{"formula": "LaSF", "sg": "Pnma, No. 62", "lab value": "LaSF (P4/nmm): band gap = 2.8 eV (optical absorption edge)", "xc": "DD-r2SCANH", "theoretical largest energy gap near the Fermi level [eV]": 4.734, "theoretical occupied-unoccupied gap [eV]": 4.734}
{"formula": "AuF2", "sg": "Cmce, No. 64", "case": "ultrathin sheet, layer count 2", "xc": "r2SCAN+D4", "remark": "doubtful: the k-mesh, or the interpolation on it, may be too coarse", "average DOS within approximately ±0.2 eV of the Fermi level [states/eV per atom]": 0.355}
{"formula": "HfNb3WC5", "sg": "R3m", "case": "Ti substituting for W, 1 in 4", "xc": "DFT (r2SCAN)", "unit-cell parameter a [angstrom]": 3.174, "cell parameter along the c axis [angstrom]": 38.79, "average distance from the dopant site to its 6 nearest neighbors [angstrom]": 2.194, "volumetric strain based on volume per atom [%]": -0.043}
{"formula": "GeO", "case": "As substituting for O in a sheet, 6.25% As", "xc": "hybrid DFT (HSE06)", "work function Φ [eV]": 5.2}
{"formula": "WP4", "sg": "C2/c", "case": "(001) surface, 8.1 Å film", "xc": "DFT (PBEsol)", "surface energy σ [J/m2]": 1.2}
{"formula": "Ba2PtPd", "sg": "P21/m", "case": "(100) surface, 11.4 Å film", "xc": "TM", "work function Φ [eV]": 2.7}
{"formula": "Hf4S4SeTe3", "sg": "P3m1, No. 156", "case": "Y-on-Hf substitution (next to 3 S and 3 Se), 1/12 substitution", "xc": "rev-vdW-DF2", "remark": "doubtful: it includes the strain energy of another functional's geometry", "substitution energy [eV]": -0.6}
{"formula": "breyite (CaSiO3)", "sg": "P-1, No. 2", "case": "Sb-on-Si substitution (site 1 of 3), 1/6 substitution", "xc": "r2SCAN+rVV10", "theoretical largest energy gap near the Fermi level [eV]": 2.809, "theoretical occupied-unoccupied gap [eV]": 1.002}
{"formula": "Pd3Ag(111) slab", "sg": "Pm-3m, No. 221", "case": "d_slab = 6.8 Å", "xc": "DFT (PBEsol)", "surface energy σ [J/m2]": 1.5}
{"formula": "Ga6Al3As5TeSb3", "sg": "P31m, No. 157", "case": "middle impurity pair", "xc": "DFT (r2SCAN)", "E(pair) − E(isolated defects) [eV]": 0.011}
{"formula": "YSc5InN7", "sg": "R3m, No. 160", "case": "Pb-on-Sc substitution (site 2 of 5), 1/15 substitution", "xc": "r2SCAN+rVV10", "theoretical largest energy gap near the Fermi level [eV]": 0.689, "theoretical occupied-unoccupied gap [eV]": 0.156}
{"formula": "La2Au3Al4Si2", "sg": "Cmmm, No. 65", "case": "neutral La self-interstitial, simulation box of 33 atoms", "xc": "DFT (r2SCAN)", "largest displacement of a host atom [angstrom]": 0.274}
{"formula": "Mg2Y3In", "sg": "P4/mmm, No. 123", "xc": "PET-OMAD-S (machine-learned potential)", "Voigt–Reuss–Hill shear modulus [GPa]": 20.50, "Young's modulus (Voigt–Reuss–Hill average) [GPa]": 53.58, "elastic modulus C11 [GPa]": 54.66, "elastic modulus C12 [GPa]": 43.17, "elastic modulus C13 [GPa]": 41.27, "elastic modulus C33 [GPa]": 54.91}
{"formula": "Ti2VSi2(100) slab", "sg": "P4/mbm, No. 127", "case": "d_slab = 6.4 Å", "xc": "vdW-DF2", "remark": "doubtful: it includes the strain energy of another functional's geometry", "surface energy σ [J/m2]": 2.1}
{"formula": "InGaPSb(11-20) slab", "sg": "P3m1, No. 156", "case": "d_slab = 6.3 Å", "xc": "DFT (r2SCAN)", "theoretical band gap E_g [eV]": 0.5}
{"formula": "PdNi3B2", "sg": "Fmm2, No. 42", "case": "neutral Pd vacancy, 36-atom cell, chemical potentials of the pure elements", "xc": "r2SCAN-L", "remark": "doubtful: it includes the strain energy of another functional's geometry", "E_f [eV]": 0.5}
{"formula": "K2SCl6", "sg": "Fm-3m", "case": "neutral Cl vacancy, 36-atom cell, from the pure elements", "xc": "MS-PBEl", "remark": "doubtful: it includes the strain energy of another functional's geometry", "E_f [eV]": 0.6}
{"formula": "GeSe", "sg": "P3m1, No. 156", "lab value": "GeSe (orthorhombic, Pnma): band gap = 1.16 eV", "xc": "hybrid DFT (HSE06)", "theoretical band gap E_g [eV]": 0.5}
{"formula": "TaCoCuAl", "sg": "P4mm", "case": "(110) surface, 8.0 Å film", "xc": "DFT (r2SCAN)", "avg. NN distance r_NN [angstrom]": 2.447, "extent of the slab's atomic coordinates along the surface normal [angstrom]": 6.343, "minimum nearest-neighbour distance [angstrom]": 2.373}
{"formula": "NaSnGaF6", "sg": "P312, No. 149", "case": "neutral F self-interstitial, simulation box of 27 atoms", "xc": "r2SCAN+rVV10", "total spin magnetic moment of the cell [Bohr magnetons]": 1, "maximum local spin moment [Bohr magnetons]": 0.230}
{"formula": "RbMgH2F", "sg": "P4/mmm", "case": "neutral H interstitial, 40-atom cell, from the pure elements", "xc": "DFT (r2SCAN)", "E_f [eV]": 2.9}
{"formula": "Cs3MnCl5", "sg": "I4/mcm, No. 140", "case": "neutral Cl vacancy (next to 6 Cs), 36-atom cell, chemical potentials of the pure elements", "xc": "hybrid DFT (HSE06)", "remark": "doubtful: it includes the strain energy of another functional's geometry", "E_f [eV]": 4.5}
{"formula": "HfSc2Ru2Ga", "sg": "I4/mmm, No. 139", "xc": "DFT (PBEsol)", "bulk modulus B_0 [GPa]": 141}
{"formula": "Y3ScO6", "sg": "R-3, No. 148", "case": "Mo-on-Y substitution, 1/12 substitution", "xc": "hybrid DFT (HSE06)", "remark": "doubtful: two programs disagree under PBEsol", "maximum local spin moment [Bohr magnetons]": 2.010}